Calculated properties

According to linear response in PBEsol, AlBeRu$_{2}$ (Fm-3m, #225) has a λ of 1.19.
According to r²SCAN, SiTc (P2$_{1}$3, #198) has a magnetic moment per atom of 0.00 μB/atom.
At the HSE level, As$_{3}$Cd$_{4}$Rb (P4/mmm, #123) shows a theoretical bandgap energy of 0.64 eV.
At the r²SCAN+rVV10 level, Rb2PtC2 (P-3m1) shows an enthalpy of formation of -0.13 eV atom⁻¹.
At the r²SCAN+D4 level, CdCN$_{2}$ (cadmium carbodiimide) (R-3m, #166) shows a D$_{calc}$ of 4.84 g/cm^3 and an E$_{compound}$ − E$_{competing}$ phases of -34 meV atom⁻¹.
At the r²SCAN+rVV10 level, AlAuLi$_{2}$P$_{2}$ (Ibam, #72) (remark: without LO-TO splitting) shows a highest optical phonon frequency at Γ of 419 1/cm.
According to r²SCAN, ZnAl (R-3m) has a solar absorptance of a flat surface of 11 %, a localised surface plasmon Q factor (−ε$_{1}$/ε$_{2}$) for 633 nm light of 2.13, a reflectance at 633 nm of 89 %, a visible light transmittance of a film 10 nm thick of 9 %, a reflectance contrast between polarisations at 633 nm of 3 points and a ratio of the second-largest to the largest principal plasma energy of 0.86.
At the r²SCAN level, Cs$_{2}$W$_{2}$O$_{7}$ (cesium ditungstate) (P2$_{1}$/c, #14) shows a magnetic moment per atom of 0.00 μB/atom.
At the HSE level, Cu$_{3}$S$_{4}$Sb (P-43m, #215) shows a magnetic moment per atom of 0.00 μB/atom.
According to r²SCAN, CuMgPd$_{2}$ (Fm-3m, #225) has a lowest principal value of ρ$_{e}$-ph at 300 K from the r2SCAN functional of 3.31 micro-ohm cm, a resistivity anisotropy ρ$_{max}$/ρ$_{min}$ (r2SCAN) of 1, a Ziman resistivity ρ$_{e}$-ph at T = 77 K (r²SCAN) of 0.57 micro-ohm cm, a phonon-limited (1/ρ)(dρ/dT) at T = 300 K from r2SCAN of 0.358 % per K, a Drude mean free time of electrons at 300 K from the r2SCAN functional of 44.6 fs and a plasma energy ħω_p (r2SCAN) of 5.76 eV.
At the anisotropic Eliashberg theory in PBEsol level, CdNi$_{3}$Zn$_{2}$ (P4/mmm, #123) shows a T$_{c}$ (aniso. Eliashberg) of 0.0 K.
According to HSE, NaYF$_{4}$ (sodium yttrium tetrafluoride) (P4/mmm, #123) has a theoretical bandgap energy of 9.21 eV.
According to r²SCAN+rVV10, Cs4KThP3 (C2/m) has a theoretical bandgap energy of 1.35 eV.
According to r²SCAN, HfLiPd$_{2}$ (Fm-3m, #225) has a cell volume per atom of 16.0 Å3/atom.
According to r²SCAN, LaN$_{4}$Os$_{2}$Sr (Amm2, #38) has a cohesive energy E$_{c}$ of 5.55 eV atom⁻¹.
At the phonons at Γ and the response to a field (r²SCAN) level, LiSrP (P63/mmc) (temperature: 600, bands: hse06, carriers: electrons, doping: 19) shows a zero-frequency dielectric constant ε(0) given to AMSET of 19.7 and an effective polar optical phonon energy of 34 meV.
According to r²SCAN, rock-salt scandium monobismuthide has a solar absorptance of a flat surface of 53 %, a localised surface plasmon Q factor (−ε$_{1}$/ε$_{2}$) for 250 nm light of 0.13, a reflectance at 250 nm of 42 %, a visible light transmittance of a film 10 nm thick of 25 %, a reflectance contrast between polarisations at 250 nm of 0 points and a ratio of the second-largest to the largest principal plasma energy of 1.
According to r²SCAN+rVV10, NaCl-type mercury(II) selenide has a cell volume per atom of 23.2 Å3/atom. Experiment gives HgSe (F-43m) a volume of 27.98 Å³/atom (diffraction).
According to Boltzmann equation in PET-MAD, on a structure that the potential relaxed and DFT didn't, BaO$_{5}$Te$_{2}$ (P2$_{1}$2$_{1}$2$_{1}$, #19) (temperature: 300) has an isotropic average of the lattice thermal conductivity κ$_{l}$ at 300 K from MLP-based BTE calculations of 0.74 W m⁻¹ K⁻¹, a phonon thermal conductivity in the direction of highest conductivity at 300 K from Boltzmann transport calculations with an ML potential of 0.89 W m⁻¹ K⁻¹, a lattice thermal conductivity along the least conductive direction at 300 K (BTE, machine-learned potential) of 0.52 W m⁻¹ K⁻¹, a ratio of κ$_{L}$ along the most conductive direction to that along the least conductive at 300 K (Boltzmann transport, ML interatomic potential) of 1.71, a direction-averaged LTC in the isotopically pure limit at 300 K (MLP-based phonon BTE) of 0.74 W m⁻¹ K⁻¹ and a mean ratio of phonon linewidth to phonon frequency at 300 K from the Boltzmann equation with MLIP force constants of 5.2 %.
At the r²SCAN+D4 level, F$_{7}$Ge$_{2}$Sc (C2, #5) shows a magnetic moment per atom of 0.00 μB/atom.
At the HSE level, vacancy-ordered double perovskite Rb2HfBr6 (Fm-3m) shows a theoretical minimum direct energy gap of 4.27 eV.
According to HSE, LaAcO3 (P3m1) has a theoretical minimum direct energy gap of 5.37 eV, a theoretical energy gap including spin-orbit interaction of 5.06 eV, a D$_{calc}$ of 7.95 g/cm^3 and an E$_{compound}$ − E$_{competing}$ phases of 21 meV atom⁻¹.
At the r²SCAN level, LiMo$_{2}$O$_{8}$Tb (C2, #5) (remark: without LO-TO splitting) shows a highest optical phonon frequency at Γ of 898 1/cm.
At the the Bethe-Salpeter equation (on r²SCAN's bands, from HSE06's gap) level, C$_{7}$KN$_{7}$Pt$_{3}$ (C2, #5) (gap: HSE06) shows a first bright exciton energy (based on the HSE06 gap) of 3.39 eV.